Computed values

Task: estimate the PBEsol+D3(BJ) result for a neutral Li vacancy in trigonal LiIO₃ in No. 143 (30-atom cell, μi = μi(pure element)) (remark: doubtful: it includes the strain energy of another functional's geometry).
Answer: defect formation energy 4.87 eV

Q: What does rev-vdW-DF2 give for substitutional Ge on the C site (next to 4 Si) in trigonal TiTa₂Si₂C₅ in No. 156 (on 1 of 15 sublattice sites) (remark: doubtful: it includes the strain energy of another functional's geometry)?
A: The substitutional energy is 1.33 eV.

Task: estimate the r²SCAN result for a neutral Ti-on-Al antisite in tetragonal AlZnTi₂ in No. 123 (32-atom cell, μi = μi(pure element)).
Answer: defect formation energy 1.10 eV

Task: estimate the HSE06 result for substitutional Pb on the Ge site in rutile GeO₂ in No. 136 (12.5% Pb doping).
Answer: calculated largest gap near EF 3.026 eV and calculated energy gap between occupied and unoccupied states 3.026 eV
When undoped GeO2 (rutile, P42/mnm) is measured, the band gap is 4.68 eV.

Q: What does SCAN0 give for Sc5AgSe6S2 in R3m?
A: The calculated band gap is 3.12 eV.

Q: What does HSE06 give for the (0001) surface of hexagonal YH3O3 in P63/m (8.7 Å film)?
A: The surface energy is 0.60 J/m2.

Task: estimate the PBEsol result for Lu4AlGa3C4 in Cm.
Answer: density of states within about 0.4 eV of the Fermi energy 0.129 states/eV per atom, isotropic shear modulus μ (Hill approximation) 89.76 GPa, VRH Young's modulus 213.9 GPa, highest Γ-point phonon frequency of the simulation cell 668.8 1/cm, energy of mixing ΔE_mix (reference states: LuAlC and LuGaC, both in space group Cmcm) -1.524 meV atom⁻¹ and Poisson's ratio νH in the Hill approximation 0.191

Q: What does PBEsol give for a neutral Ca vacancy (13-fold site) in SrCa3Zn2 in P4mm (24-atom cell, from the pure elements)?
A: The defect formation energy is 1.62 eV.

Q: What does AM05 give for Cd4HgS4Se in Cm?
A: The calculated lowest direct band-gap energy E_dir is 0.696 eV.

Task: estimate the BLYP result for substitutional Pd on the Ag site in tetragonal In₆AgBa in No. 123 (on 1 of 4 sublattice sites).
Answer: density of states within about 0.4 eV of the Fermi energy 0.349 states/eV per atom

Q: What does r²SCAN give for a tetragonal Ni₄CaSi₂(101) slab in No. 140 (t_film = 7.6 Å)?
A: The mean distance to the closest neighbouring atom is 2.377 Å, the film thickness (nucleus to nucleus) is 7.027 Å and the closest atom–atom distance is 2.272 Å.

Q: What does r²SCAN give for a thin (110)-oriented layer of GaZnMg₄ (approximately 12 Å thick, with Si on the outermost Ga sites) (remark: doubtful)?
A: The density of states within about 0.2 eV of the Fermi energy is 0.311 states/eV per atom.

Task: estimate the WC result for a tetragonal GaSrN(100) slab in No. 129 (t_film = 9.4 Å).
Answer: WF 2.86 eV

Q: What does HSE12s give for Fe2Co2Ni in R3m?
A: The magnetic moment per atom is 2.32 μB/atom.

Q: What does HSE06 give for substitutional Sn on the Sb site (site 2 of 3) in tetragonal AuLa₂Sb₄ in No. 115 (25% Sn doping)?
A: The density of states within about 0.4 eV of the Fermi energy is 0.415 states/eV per atom.

Task: estimate the LDA result for a nanosheet of hexagonal PtTe₂ in No. 186 (4L).
Answer: calculated band gap 0.00 eV
Measurements on PtTe2 (layered 1T, P-3m1) find a band gap of 0.5 eV (monolayer, scanning tunneling spectroscopy).